DFT results

crystal, symmetry, case, method, remark, result, observed
rhombohedral Cs2 F1 I1, R-3m, at 6 GPa, MACE-MPA-0 (machine-learned potential), -, volume 32.2 Å³ per atom, -
pyrargyrite silver thioantimonite, -, -0.8% biaxial strain in the (0001) plane, PW91, -, conduction-band effective mass 0.43 m₀, -
orthorhombic Hf2 K1 La1 O6, Amm2, -, r2SCAN, doubtful, conduction-band effective mass 0.72 m₀, -
rhombohedral Cd1 Hg1 Se1 Te1, R3m, -, LDA, -, volume 30.6 Å³ per atom, -
cubic Ag1 Co1, Pm-3m, -, WC, -, volume 13.8 Å³ per atom, -
trigonal C1 Hf1 N2 V2, P3m1, -, PBEsol, -, volume 9.6 Å³ per atom, -
rock salt lanthanum monosulfide, Fm-3m, -, PBE, -, density of states within about 0.2 eV of the Fermi energy 0.579 states/eV per atom; mean magnitude of the group velocity on the Fermi surface 6.894 10⁵ m/s, -
tetragonal manganese sulfide (MnS), I-4m2, +1% biaxial strain in the (001) plane, PBE, -, a-axis length 3.957 Å; lattice parameter c 5.315 Å; density 3.473 g/cm^3; average nearest-neighbor distance 2.383 Å; minimum first-shell distance around S 2.383 Å; d_max from S to its first coordination shell 2.383 Å, unstrained MnS (Fm-3m): density = 4 g/cm³
orthorhombic Ge2 I3 S2 Sb1, Cmcm, -, r2SCAN+rVV10, doubtful: it includes the strain energy of another functional's geometry, enthalpy of formation -0.41 eV/atom, -
C2GeSi5, Cm, -, PET-MAD-S 1.6 (machine-learned potential), -, lowest zone-center optical phonon frequency (negative if imaginary) 164.7 1/cm, -
monoclinic Ge9 Ni1 Pr1 Rh1, C2/c, -, PBE, -, enthalpy of formation -0.14 eV/atom, -
wurtzite GaSb, P63mc, -, HSEsol, doubtful: the result may owe much to the strain of another method's geometry, calculated minimum direct energy gap 0.384 eV, "GaSb (P63mc): band gap = 0.84 eV (nanostructure, monochromated valence EELS onset)"
CdHgZn2S4, P3m1, -2% biaxial strain in the (0001) plane, PBE, doubtful, static dielectric constant ε0 12.1, -
rhombohedral Al3 Ga1 O6, R3, +2.4% biaxial strain in the (0001) plane, SevenNet-l3i5 (machine-learned potential), -, volume 9.4 Å³ per atom, -
orthorhombic Ge3 Si7, Imm2, "+3% biaxial strain in the (001) plane, other dimensions held", r2SCAN, -, hole effective mass (harmonic mean over directions) 0.162 m₀; strain energy Es 23.29 meV atom⁻¹; average of the two in-plane principal stresses (tension taken as positive) 5.584 GPa, -
Ti3AlN, Pm-3m, -1.5% uniaxial strain along [110], PBE, -, lowest zone-center optical phonon frequency (negative if imaginary) 119.4 1/cm, -